Computed values

Within DFT-PBE, U₉Ge₂C₈ [I4/mmm] is found to have a net magnetic moment of 0.32 μB/atom.

CoVO3 [Pnma] was studied in r²SCAN+U, where its largest atomic moment equals 2.51 μB, its magnetisation equals 0.00 T and its lead of parallel spins over the best other order equals -21 meV per magnetic atom.

Ni₆Ge₂P [P-62m] was studied in DFT-r2SCAN, where its density equals 8.50 g/cm³, its energy above competing phases equals -18 meV/atom, its cohesive energy equals 4.72 eV/atom and its states at Fermi level equals 0.21 per eV per atom.

Within r²SCANh, BaHfN₂ [P4/nmm] is found to have a calculated least direct gap of 2.35 eV, a calculated band gap with spin-orbit coupling of 2.25 eV, a density of 7.99 g/cm³ and an energy above competing phases of -118 meV/atom. In the lab, it shows a smallest direct gap of 2.18 eV (298 K, diffuse reflectance) and a band gap of 2.17 eV (polycrystal, optical absorption edge).

Ag2BaF4 [P4/mmm] was studied in DFT-r2SCAN, where its formation energy equals -2.38 eV/atom.

Within DD-r²SCANH with spin-orbit coupling, Ba2AgO2Cl [R-3m] is found to have a calculated band gap of 5.20 eV.

Within DFT-HSE06, SbSeI [Pnma] is found to have a calculated least direct gap of 2.01 eV.

Cs₂K₄S₃ [P6₃22] was studied in DFT-r2SCAN, where its net magnetic moment equals 0.00 μB/atom.